Simulation summary

* monoclinic YAlCl6 (C2, no. 5): rev-vdW-DF2 calculated Eg^dir 4.406 eV
* full-Heusler MnCo2Ge, +2% biaxial strain in the (111) plane: TM net magnetic moment μ 1.25 μB per atom; vs measured: unstrained MnCo2Ge (L21 Heusler, Fm-3m): saturation moment per atom = 1.246 μB (5 K, SQUID magnetometry)
* cubic MnCo2Al (Fm-3m, no. 225), +1.6% biaxial strain in the (110) plane, other dimensions held: r2SCAN calculated electronic band gap 0.00 eV
* monoclinic PNO2F6 (C2/m, no. 12), at 2 GPa: HSE06+D3 maximum distance from O to its first-shell neighbors 1.122 Å, volumetric change -7.670 %
* tetragonal W5Rh (P4/mmm, no. 123), on the lattice of Cr5Rh: r2SCAN elastic stiffness coefficient c33 704.5 GPa, elastic stiffness coefficient c44 232.2 GPa, isotropic Poisson ratio (VRH) 0.362, vL (polycrystal) 6.201 km s⁻¹, polycrystalline transverse sound velocity 2.885 km s⁻¹, θD^el 409.0 K
* hexagonal Fe3Sn (P63/mmc, no. 194), +0.5% uniaxial strain along [1-100]: HISS (remark: doubtful: the cells may be in different spin or electronic states, so their differences needn't come from the stated change) largest local spin magnetic moment μ_spin 3.011 μB; vs measured: unstrained Fe3Sn (P63/mmc): ordered moment = 2.27 μB (single crystal, for Fe, 2 K, SQUID saturation magnetisation per Fe)
* V5S2 (I4/mmm): vdW-DF3-opt1 ΔEf -0.63 eV per atom
* monoclinic Ge4SSe2Te (P2/m, no. 10): r2SCAN shortest S nearest-neighbour distance 2.784 Å, maximum distance from S to its first-shell neighbors 2.795 Å